## orthorhombic BiSBr (bismuth thiobromide) (space group Pnma, orthorhombic)
r2SCAN meta-GGA results
mean electron effective mass: 0.48 m_e

## cubic Ir4Ra3Ge4 (space group I-43m, cubic)
r2SCAN meta-GGA results
volume: 23.0 Å³/atom

## rhombohedral PdRh3Ba2 (space group R-3m, rhombohedral)
DFT (PBEsol) results
formation energy: -0.22 eV/atom

## orthorhombic ZnGa2O4 (zinc gallium oxide) (space group Imma, orthorhombic)
r2SCAN meta-GGA results
volume: 10.3 Å³/atom

## orthorhombic ThBC (space group Cmcm, orthorhombic)
r2SCAN+rVV10 results
spin polarisation of the current, negative for the minority spin: 0.0 %
root-mean-square Fermi velocity: 4.13 10⁵ m/s
lowest plasma frequency of any direction: 3.21 eV
resistivity times mean free path: 13.3 10⁻¹⁶ Ω m²
resistivity times mean free path, along the best axis: 9.9 10⁻¹⁶ Ω m²
resistivity times mean free path, along the worst axis: 17.7 10⁻¹⁶ Ω m²

## beta-TeO2 (space group Pbca)
r2SCAN with independent particles and HSE06's gap, where absorption reaches 1 per μm results
photon energy at which absorption reaches 1 per μm: 3.70 eV

## AcNiSn2 (space group Cmcm)
r2SCAN meta-GGA results
formation energy: -0.66 eV/atom

## rhombohedral AlGaO3 (space group R-3c, rhombohedral)
HSE06 hybrid DFT results
computed band gap: 4.79 eV
experiment: AlGaO3 (alloy, R-3c): band gap = 6.45 eV (film, XPS energy-loss onset)